DFT results

| compound | space group | system | expt. | method | result |
|---|---|---|---|---|---|
| BaSrAuAs | F-43m, #216 | - | - | HSE06 | lowest optical phonon at the zone centre (negative if imaginary) 59.49 cm⁻¹ |
| La2P | Pnnm | - | - | HSE12s | lowest optical phonon at the zone centre (negative if imaginary) 43.30 cm⁻¹ |
| Zr2Pt2GeSn | R3m | - | - | PBEsol | lowest optical phonon at the zone centre (negative if imaginary) 81.06 cm⁻¹; mean electronic relative permittivity 17.27; long-wavelength refractive index (mean over directions) 4.156 |
| CaCu2P2 | P-3m1, #164 | - | - | PBEsol | lowest optical phonon at the zone centre (negative if imaginary) 94.68 cm⁻¹; resistivity from phonons at 300 K (in the basal plane) 19.51 μΩ cm; resistivity from phonons at 300 K (along c) 43.47 μΩ cm; electron-phonon coupling constant λ 0.486; electrons' mean free path at 300 K 5.377 nm |
| Li2ScTlS2Se2 | P1, #1 | -1.5% [010] uniaxial strain | - | PBEsol | lowest optical phonon at the zone centre (negative if imaginary) 56.03 cm⁻¹ |
| Al4NP2Sb | P3m1, #156 | with the lattice vectors of Ga4NP2Sb | - | PET-OMat-S (machine-learned potential) | lowest optical phonon at the zone centre (negative if imaginary) 51.48 cm⁻¹ |
| 3R-gallium monoselenide | - | +1.6% [11-20] uniaxial strain | - | r2SCAN+D3(BJ) | lowest optical phonon at the zone centre (negative if imaginary) 58.95 cm⁻¹ |
| YScAl4 | F-43m | - | - | SOGGA | lowest optical phonon at the zone centre (negative if imaginary) 179.4 cm⁻¹ |
| lutetium orthotantalate | I41/a, #88 | - | LuTaO4 (M'-type fergusonite, P2/a, P2/c): electronic permittivity = 4.18 (ceramic, 300 K, infrared reflectivity fit) | PBEsol | lowest optical phonon at the zone centre (negative if imaginary) 72.90 cm⁻¹; mean electronic relative permittivity 4.834; long-wavelength refractive index (mean over directions) 2.199; birefringence (extraordinary less ordinary index) -0.059 |
| Bi2O2Se | I4/mmm | +3% biaxial strain in the (110) plane | - | PBEsol | lowest optical phonon at the zone centre (negative if imaginary) -26.75 cm⁻¹ |
| NbMo3CN | Imm2 | - | - | SevenNet-0 (machine-learned potential) | lowest optical phonon at the zone centre (negative if imaginary) 97.71 cm⁻¹ |
| ZrTa3Zn2 | Fmm2, #42 | - | - | PET-OMat-S (machine-learned potential) | lowest optical phonon at the zone centre (negative if imaginary) 59.21 cm⁻¹ |
| magnesium ditelluride | Pnnm, #58 | - | - | HSE06 | lowest optical phonon at the zone centre (negative if imaginary) 39.95 cm⁻¹ |
| cadmium metatitanate | R3c, #161 | - | - | PBEsol | lowest optical phonon at the zone centre (negative if imaginary) 93.53 cm⁻¹; mean electronic relative permittivity 6.400; long-wavelength refractive index (mean over directions) 2.530; birefringence (extraordinary less ordinary index) -0.174 |
| Na2HfBr2I4 | C2/m, #12 | - | - | PET-OMat-S (machine-learned potential) | lowest optical phonon at the zone centre (negative if imaginary) 22.20 cm⁻¹ |
| GdCuO2 | P63/mmc, #194 | under biaxial strain of -3% in the (0001) plane | - | PBEsol | lowest optical phonon at the zone centre (negative if imaginary) 28.60 cm⁻¹ |
| zinc germanium dinitride | R-3m, #166 | - | - | PBEsol | lowest optical phonon at the zone centre (negative if imaginary) 92.80 cm⁻¹ |
| CdCN2 | R-3m | +1.5% uniaxial strain along [11-20], other dimensions held | - | r2SCAN | lowest optical phonon at the zone centre (negative if imaginary) 182.8 cm⁻¹; mean electronic relative permittivity 4.133; long-wavelength refractive index (mean over directions) 2.033 |
| Co3Ga2B2 | Cmmm, #65 | with the lattice vectors of Co3Al2B2 | - | PET-OMat-S (machine-learned potential) | lowest optical phonon at the zone centre (negative if imaginary) 81.11 cm⁻¹ |
| Mg3CdSSeTe2 | Cm, #8 | pressure: 2 GPa | - | PBEsol | lowest optical phonon at the zone centre (negative if imaginary) 46.93 cm⁻¹; mean electronic relative permittivity 5.730; long-wavelength refractive index (mean over directions) 2.394 |
| copper(II) sulphide | Pmmn, #59 | - | - | rVV10 | lowest optical phonon at the zone centre (negative if imaginary) 109.1 cm⁻¹ |
| Mg2ScPd3 | P4/mmm, #123 | +3% strain along [110], no Poisson relaxation | - | r2SCAN | lowest optical phonon at the zone centre (negative if imaginary) 78.33 cm⁻¹ |
| HgGaS2 | I4/mcm, #140 | with the lattice vectors of InGaS2 | - | r2SCAN | lowest optical phonon at the zone centre (negative if imaginary) -189.3 cm⁻¹ |
| AsSeCl | R3m, #160 | - | - | PET-OMAD-S+D3(BJ) (machine-learned potential) | lowest optical phonon at the zone centre (negative if imaginary) 119.5 cm⁻¹; mean lattice thermal conductivity at 300 K 4.100 W/(m K); lattice thermal conductivity across the c axis at 300 K 5.504 W/(m K); lattice thermal conductivity along the c axis at 300 K 1.292 W/(m K); mean lattice thermal conductivity at 300 K with a single isotope of each element 4.145 W/(m K) |